DFT results

Crystal; Space group; Case; Method; Remark; Result; observed
Co4In3Ni3; P3m1, trigonal; -; PBEsol; -; atomic volume 14.2 Å³/atom; -
SrTiB4; P6/mmm, hexagonal; -; PBEsol+SOC; -; electronic DOS in a window of about ±0.2 eV centered on the Fermi energy 0.347 states/eV per atom; -
Cu2Al5; R-3m, rhombohedral; -; SevenNet-l3i5 (machine-learned potential); -; atomic volume 14.7 Å³/atom; -
Cu7Ni2Sn2Sb; P-3m1, trigonal; -; PBEsol; -; "a-axis lattice constant 4.243 Å; lattice parameter c 10.46 Å; calculated density 9.379 g/cm^3; average nearest-neighbor distance 2.572 Å"; -
LaAlS3; R-3c, rhombohedral; -; PBEsol; -; atomic volume 19.9 Å³/atom; -
ZrSiC2; P3m1, trigonal; -1.5% (0001) biaxial strain; PBEsol; -; atomic volume 12.9 Å³/atom; -
MgZn3O4; Pmc2_1, orthorhombic; [010]–[001] shear strain: +4.5%; r2SCAN; -; average electron effective mass 0.25 m₀; -
TlGaSSe; P63mc; +3.6% uniaxial strain along [11-20]; PET-OMat-S+D3(BJ) (machine-learned potential); -; atomic volume 26.0 Å³/atom; -
Ta2WVTe8; P3m1, trigonal; -1.6% (0001) biaxial strain; r²SCAN+rVV10; doubtful; "electronic DOS in a window of about ±0.4 eV centered on the Fermi energy 0.462 states/eV per atom; E_strained − E_unstrained 6.437 meV/atom"; -
GaBiSe2Te; P3m1; -; rev-vdW-DF2; -; heat of formation -0.30 eV atom⁻¹; -
CdMg3O4; R-3m, rhombohedral; -; mBJ; -; calculated band-gap energy 3.99 eV; -
LiZn2ScO4; Aem2; -; AM05; doubtful: it includes the strain energy of another functional's geometry; relative energy vs. I-42m ordering 12.01 meV/atom; -
Ba2Pd2TeSeO12; C2, monoclinic; fixed Ca2Pd2TeSeO12 cell; r²SCAN+rVV10; -; average electron effective mass 1.49 m₀; -
B2 CoGa; -; uniaxially strained by +1.2% along [001]; GW (G₀W₀@PBE); -; "electronic DOS in a window of about ±0.2 eV centered on the Fermi energy 0.680 states/eV per atom; average band velocity magnitude at E_F 2.232 10⁵ m/s"; -
YW4Cu3O12; Im-3, cubic; fixed YCr4Cu3O12 cell; rMS-RPBEl; -; electronic DOS in a window of about ±0.4 eV centered on the Fermi energy 0.387 states/eV per atom; -
Li4Sr4As3P; Pm; at 1 GPa; HSE03; -; calculated band-gap energy 1.55 eV; -
ZrTiMn2Cu8Ga4; I4/mmm, tetragonal; -; PBEsol; -; net magnetic moment μ 0.48 μB per atom; -
InAlSbAs; P3m1; -; r²SCAN0; -; calculated lowest direct bandgap 1.507 eV; -
MgCdBeSnS4; I-4, tetragonal; -; LMBJ; -; average electron effective mass 0.59 m₀; -
Gd2Li2In; P4/mbm, tetragonal; -; MACE-MPA-0 (machine-learned potential); -; "C44 21.60 GPa; Poisson's ratio (Voigt–Reuss–Hill average) 0.314"; -
Pd8SbP2; C2/m; -; r²SCAN+SOC; doubtful: it includes the strain energy of another functional's geometry; heat of formation -0.49 eV atom⁻¹; -
beta-BiFeO3; Pnma, orthorhombic; at 6 gigapascals; PET-OMat-S (machine-learned potential); not the ground state; atomic volume 12.0 Å³/atom; BiFeO3 (R3c) at ambient pressure: volume = 12.46 Å³/atom (298 K, diffraction)
layered perovskite K2MnF4; -; -; PBEsol+SOC; -; "maximum atom-resolved spin moment 4.543 Bohr magnetons; maximum absolute m_orb over all atomic sites 0.000 Bohr magnetons"; ordered moment = 4.5 μB (tetragonal, for Mn, neutron diffraction)
C22H14; P-1, triclinic; -; HSE06+D3; -; calculated band-gap energy 1.26 eV; optical gap = 1.84 eV (single crystal, 20 K, transmission EELS)